First-principles data

Crystal & Symmetry & Case & Theory & Remark & Result & observed \\
\hline
monoclinic CdSnO$_2$ & P2$_1$/m & - & vdW-DF-cx & - & calculated lowest direct bandgap 1.137 eV & - \\
GeSi2C2Sn & Imm2 & +1.5% biaxial strain in the (010) plane & TPSS & - & DOS near E$_F$ (about ±0.2 eV) 0.252 states/eV per atom & - \\
Zr2V3C2N3 & I4mm & - & GGA-PBE & - & heat of formation -0.91 eV/atom & - \\
hexagonal SrGdCu$_{10}$ & P6/mmm & - & SevenNet-0 (machine-learned potential) & without LO-TO splitting & highest optical phonon frequency at Γ 270 cm⁻¹ & - \\
tetragonal ZnSnO$_2$ & P4/nmm & - & rev-vdW-DF2 & - & heat of formation -1.30 eV/atom & - \\
rhombohedral Cd & R$\bar{3}$m & - & GGA-PBE & doubtful & avg. Fermi velocity v$_F$ 14.05 10⁵ m/s & - \\
tetragonal BaPbRu$_2$O$_6$ & P4/mmm & - & GGA-PBE & - & heat of formation -1.34 eV/atom & - \\
MgCdGaAl3O8 & R3m & - & PBE0@PBE & - & calculated lowest direct bandgap 5.536 eV & - \\
monoclinic ordered PbS$_{0.25}$Se$_{0.5}$Te$_{0.25}$ & Pm & - & DFT-LDA & doubtful: it includes the strain energy of another functional's geometry & heat of formation -0.45 eV/atom & - \\
tetragonal Pt$_2$Cu$_3$Al$_5$ & P4/mmm & - & r2SCAN meta-GGA & - & average volume per atom 13.6 A^3/atom & - \\
monoclinic SnGe$_4$Si$_7$ & Cm & - & HSE06@PBE & - & calculated band gap E$_g$ 0.74 eV & - \\
orthorhombic HfGeO$_4$ & Cmmm & - & GGA-PBEsol & - & average volume per atom 10.9 A^3/atom & HfGeO4 (I41/a): volume = 10.34 Å³/atom (diffraction) \\
monoclinic ordered Mg$_{0.375}$Cd$_{0.375}$Zn$_{0.25}$S & C2/m & - & r2SCAN meta-GGA & - & heat of formation -1.04 eV/atom & - \\
trigonal RuAg$_2$Co$_3$ & P3m1 & - & MACE-MPA-0 (machine-learned potential) & - & average volume per atom 13.8 A^3/atom & - \\
Bi-IV & Cmce & [010], [100] shear strain component = +3.6% & GGA-PBE & - & E(ε) − E(0) 2.117 meV/atom; shear stress τ 0.539 GPa & - \\
BAs & - & sheet & PET-OMAD-S+D3(BJ) (machine-learned potential) & without LO-TO splitting & highest optical phonon frequency at Γ 825 cm⁻¹ & - \\